DFT results

orthorhombic AuNaRbSb (Ama2); DFT (PBEsol) (remark: doubtful); static dielectric constant κ 17
monoclinic magnesium pyrovanadate (Mg$_2$V$_2$O$_7$) (C2/m); r2SCAN+D3(BJ); static dielectric constant κ 39 [expt.: Mg2V2O7 (P-1): static permittivity = 10.5 (polycrystal, microwave dielectric measurement)]